r²SCAN+rVV10, against HSE06's band edges gives Te replacing I (TeI) in orthorhombic Li2AgI3 (Cmc21, orthorhombic) a depth of the defect's deepest level from the nearer band edge of 1.54 eV, an E_A − E_V of 1.54 eV, a classical energy barrier to non-radiative capture at the defect of 3.88 eV and a photon energy at the acceptor emission maximum of 1.92 eV. G0W0 with spin-orbit coupling gives InAl3P4 (P-43m) a calculated E_g of 2.64 eV. DFT (r2SCAN) gives monoclinic Nb20Co3Pt6Al (P2/m, monoclinic) (remark: the magnetic order is undecided) a max. atomic moment of 1.60 μ_B, a magnetic polarization J of 0.00 T, an unsigned degree of spin polarisation at E_F of 0.00 % and an energy by which FM order is favored over the best competing order of -8 meV per magnetic atom. r²SCAN+rVV10 gives Cs3Tb2Te2BrCl4 (Pmmn) (remark: 4f moments left out) a net magnetization of 0.00 Bohr magnetons per atom. DFT (r2SCAN) predicts that orthorhombic ZrTaSi4 (F222, orthorhombic) has a volume per atom of 15.4 Å³ per atom. r²SCANh gives wolframite InTaO4 (P2/c, monoclinic) a calculated smallest direct gap of 5.37 eV and a theoretical density of 8.30 g/cc. hybrid DFT (HSE06) predicts that CuAlTe2 (I-42d) has a calculated smallest direct gap of 2.21 eV and a calculated band gap with SOC of 1.99 eV. In the lab, it shows a band gap of 2.06 eV (chalcopyrite, 300 K) and a band gap of 2.06 eV (approximate). DFT (r2SCAN) gives tetragonal Pt2ZnGa (I4/mmm, tetragonal) a bulk modulus B_0 of 194 GPa. DFT (r2SCAN) gives hexagonal Rb3LaIrO6 (P63/mmc, hexagonal) a volume per atom of 19.7 Å³ per atom. DFT (r2SCAN) predicts that the (102) surface of tetragonal LiHg2InS4 (I-4, tetragonal) has a surface energy γ of 0.40 J m⁻². DFT (r2SCAN) gives the (0001) surface of rhombohedral CaCoSi2 (R-3m, rhombohedral) (remark: on the Si side of (0001), N next to Si, H to Co) a r2SCAN activation energy for dissociation of adsorbed NH3 of 0.79 eV, a r2SCAN activation energy for NH3 dissociation from the gas phase of 0.01 eV, a r2SCAN dissociative adsorption energy of NH3 (adjacent fragments) of -0.84 eV and a DFT-r2SCAN transition-state energy for bond cleavage in NH3 of 0.01 eV. hybrid DFT (HSE06) predicts that cubic IrBe2Al (Fm-3m, cubic) has a calculated E_g of 0.00 eV. r²SCAN+rVV10 predicts that monoclinic ZnNb5S12 (P2/c, monoclinic) has a theoretical density of 4.23 g/cc, an E_compound − E_competing phases of 132 meV atom⁻¹ and a cohesive energy E_c of 5.04 eV/atom. DFT (r2SCAN) predicts that the (001) surface of orthorhombic HgAl4 (Pmmn, orthorhombic) (another cut) has a surface energy γ of 0.28 J m⁻². r²SCAN+rVV10 gives KLiDy2Mo4O16 (C2/c) a shear modulus G of 33 GPa and a modulus of elasticity of 84 GPa. DFT (LDA) gives orthorhombic MgSiN2 (Pna21, orthorhombic) a shear modulus G of 108 GPa and a modulus of elasticity of 272 GPa. As measured, it has a shear modulus of 113 GPa (powder) and a Young's modulus of 281 GPa (powder). DFT (r2SCAN) gives monoclinic YZr2VO8 (P2/c, monoclinic) an E_surf of the energetically most favourable (001) termination of 0.82 J m⁻². DFT (r2SCAN) gives the (11-1) surface of Ca3La2Te2O12 (P21/c) (remark: perhaps lowered by a distortion) a surface energy γ of 0.99 J m⁻². DFT (LDA) gives rhombohedral Sc7WN9 (R3, rhombohedral) a calculated E_g of 0.26 eV. DFT (r2SCAN) gives orthorhombic Y2PtGeH (Amm2, orthorhombic) a ΔH_f of -0.94 eV/atom. DFT (r2SCAN) gives MgNi18In4SnN6 (C2/m) a volume per atom of 11.2 Å³ per atom. r²SCAN+rVV10 gives cubic Pt9Si2As6 (Fm-3m, cubic) a bulk modulus B_0 of 141 GPa. r²SCAN+rVV10 predicts that rhombohedral NaBiS2 (R-3m, rhombohedral) has a shear modulus G of 30 GPa and a modulus of elasticity of 73 GPa. DFT (r2SCAN) predicts that the (011) surface of Lu2CoRuGa2 (Pmc21) has a ΔE_ads of undissociated N2 at the r²SCAN level of -1.47 eV.